We ran optB88-vdW on Li₃Ag₅ [P4/mmm, #123] (pressure: 3 GPa) and found that its calculated energy band gap is 0.0 eV. We ran DFT (PBEsol) on Ta2MoPd9 [P4/mmm] (+2.4% biaxial strain in the (001) plane) and found that its strain component in the direction normal to (001) is -2.861 %. We ran optPBE-vdW on PdLaMg [P-62m, #189] and found that its formation enthalpy is -0.7 eV/atom. We ran PET-MAD-S 1.6 (machine-learned potential) on GaPd₂Zr [P6₃/mmc, #194] and found that its elastic stiffness c44 is 41.41 GPa, its Voigt-Reuss-Hill Poisson ratio ν_VRH is 0.347, its longitudinal sound velocity vl (polycrystalline) is 4.893 km/s, its transverse acoustic velocity vT in polycrystalline form is 2.365 km/s and its θD from the mean sound velocity is 307.8 K. We ran hybrid DFT (HSE06) on Sr2SnO4 [P42/ncm] (+3.6% biaxial strain in the (001) plane, other dimensions held) and found that its calculated energy band gap is 3.9 eV. Measurements on unstrained Sr2SnO4 (Cmce) find an optical gap of 4.6 eV (roughly, at an unstated temperature, by optical absorption). When Sc₄SbS₃ [Pmm2, #25] is calculated with DFT (r2SCAN), the electronic density of states near the Fermi level (within about 0.2 eV) is 0.487 states/eV per atom, the GH is 56.82 GPa, the modulus of elasticity (Hill average) is 140.6 GPa, the Voigt-Reuss-Hill Poisson ratio ν_VRH is 0.237, the longitudinal sound velocity vl (polycrystalline) is 6.336 km/s and the transverse acoustic velocity vT in polycrystalline form is 3.719 km/s. When AgGdOSe [P4/nmm, #129] ((001)-plane biaxial strain: +3%) is calculated with DFT (PBEsol), the unit-cell edge length a is 4.065 angstrom, the cell length c is 8.867 angstrom, the crystal density is 8.160 g/cm³, the average distance from each atom to its closest neighbor is 2.515 angstrom, the min. Se–1NN distance is 2.734 angstrom and the longest Se bond length in the first coordination shell is 2.734 angstrom. We ran PBEsol+DMFT on CuCa₄O₅ [I4/m, #87] and found that its largest local d moment surviving at long times in the paramagnet is 0.929 μB and its instantaneous d-shell moment (maximum over sites) is 0.967 μB.